compound & space group & case & functional & remark & result & measured \\
\hline
Hg$_3$AsSe$_4$I & - & two-dimensional structure & PBEsol & doubtful & ionization potential 5.71 eV & - \\
CsKHfF$_6$ & P3m1 & -2.4% biaxial strain in the (0001) plane & PBEsol & - & lattice constant a 6.019 Å; lattice constant c 4.959 Å; density 4.958 g/cm³; mean distance to the nearest neighbour 2.188 Å; shortest distance from Cs to its first shell of neighbours 2.980 Å; longest distance from Cs to its first shell of neighbours 3.190 Å & - \\
Pb$_2$GeSi & R3m & - & MACE-MPA-0 (machine-learned potential) & without LO-TO splitting & highest zone-center phonon 344 cm-1 & - \\
FePI & Pmn21 & -1% uniaxial strain along [010] & PBEsol & - & energy relative to the unstrained cell 0.562 meV/atom; uniaxial stress, positive in tension -0.952 GPa & - \\
Al2S3 & R3 & - & PBEsol+D3(BJ) & - & hole mass (harmonic mean over directions) 1.268 m_e & - \\
spinel Sn$_3$N$_4$ & Fd-3m & - & PBEsol & - & formation energy 0.05 eV/atom & - \\
Sr$_3$HfTiO$_7$ & I4mm & - & PBEsol & - & volume 13.7 Å³/atom & - \\
beta-Ti & - & - & LDA & - & density of states within about 0.2 eV of the Fermi level 2.002 states/eV per atom; mean Fermi velocity 3.276 10⁵ m/s & - \\
PbZnTe$_2$ & R-3m & - & SevenNet-l3i5 (machine-learned potential) & - & formation energy -0.26 eV/atom & - \\
Ba$_2$ZrSnO$_6$ & P4/mmm & - & HSE06@PBE & - & calculated band gap 5.19 eV & BaZr0.5Sn0.5O3 (alloy, Pm-3m): band gap 4.2 eV (UV-vis diffuse reflectance at room temperature) \\
α-GeSe & Pnma & - & GW (G0W0 from PBEsol) & - & calculated smallest direct gap 1.174 eV & smallest direct gap 1.15 eV (single crystal, room-temperature absorption) \\
MnFeNi$_6$ & P4/mmm & +2.4% biaxial strain in the (001) plane, other dimensions held & PBE & - & mean distance to the nearest neighbour 2.537 Å; shortest distance from Ni to its first shell of neighbours 2.528 Å; longest distance from Ni to its first shell of neighbours 2.610 Å & - \\
ScAl$_2$BN$_4$ & P3m1 & - & LDA & - & calculated band gap 0.38 eV & - \\
FeRuTe4 & P2/m, no. 10 & +2% uniaxial strain along [010], other dimensions held & HSE06 & - & calculated band gap 1.10 eV & - \\
MgSiO$_3$ ilmenite & - & - & PET-OMat-S+D3(BJ) (machine-learned potential) & - & energy relative to the C2/m structure -137.0 meV/atom & - \\
orthorhombic GeS & Pnma & +3.6% biaxial strain in the (100) plane & HSE06@PBE & - & calculated smallest direct gap 2.145 eV & unstrained GeS (Pnma): smallest direct gap 1.6 eV (single crystal, room-temperature absorption) \\
TiHfO$_4$ & F-43m & +1% biaxial strain in the (001) plane & PBEsol & - & energy relative to the unstrained cell 0.967 meV/atom; mean in-plane stress, positive in tension 0.585 GPa & - \\
WPN$_3$ & Amm2 & +1% biaxial strain in the (010) plane & PBEsol & - & lattice constant a 2.783 Å; lattice constant b 5.299 Å; lattice constant c 9.146 Å; density 6.324 g/cm³; mean distance to the nearest neighbour 1.715 Å; shortest distance from W to its first shell of neighbours 2.019 Å & - \\
Li$_2$BiCl$_5$ & I4/m & - & SevenNet-l3i5+D3(BJ) (machine-learned potential) & without LO-TO splitting & highest zone-center phonon 488 cm-1 & - \\
MgEr2Ni2 & P4/mbm & - & PBE & - & volume 19.6 Å³/atom & - \\
LiMnF$_4$ & I4$_1$/amd & - & PBE & not the ground state & volume 11.8 Å³/atom & - \\
CaCdSn$_2$ & P4/mmm & - & PBE & - & density of states within about 0.2 eV of the Fermi level 0.410 states/eV per atom & - \\
SrGeCO & P3m1 & - & r2SCAN+rVV10 & - & formation energy 0.12 eV/atom & - \\
Cd5Se4Te & I-4m2 & - & revPBE+D3(BJ) & - & elastic constant C13 43.83 GPa; elastic constant C33 55.44 GPa; elastic constant C44 16.85 GPa; Poisson's ratio (Hill average) 0.387; longitudinal speed of sound in a polycrystal 3.371 km/s; transverse speed of sound in a polycrystal 1.448 km/s & - \\
15R-SiC & - & - & SevenNet-0+D3(BJ) (machine-learned potential) & - & volume 10.3 Å³/atom & SiC (P3m1): volume 10.34 Å³/atom (diffraction) \\
LiCdAuSn & F-43m & - & PBEsol & - & elastic constant C44 30.38 GPa; Poisson's ratio (Hill average) 0.430 & - \\
Na$_3$InF$_6$ & Fm-3m & at 10 GPa & LDA & without LO-TO splitting & highest zone-center phonon 685 cm-1 & - \\
tetragonal PbVO$_3$ & - & - & r2SCAN & doubtful & electron effective mass 3.27 m_e & - \\
InHF2 & P4/mmm & - & HSE06@PBE & - & calculated smallest direct gap 3.727 eV & - \\
face-centered cubic Al & - & - & PBE & - & density of states within about 0.2 eV of the Fermi level 0.389 states/eV per atom; mean Fermi velocity 14.97 10⁵ m/s; shear modulus (Hill average) 32.06 GPa; Young's modulus (Hill average) 84.62 GPa; elastic constant C11 114.6 GPa; elastic constant C12 60.03 GPa & shear modulus 26.2 GPa (high purity, annealed), Young's modulus 70 GPa (bulk), C11 108.2 GPa (fcc), C12 61.3 GPa (fcc) \\
Mo$_3$Se$_5$S & - & two-dimensional structure, +1.5% biaxial strain in its plane & r2SCAN+rVV10 & - & calculated band gap 1.44 eV & - \\
HfNbN2 & P4/mmm & - & PBEsol & - & volume 10.9 Å³/atom & - \\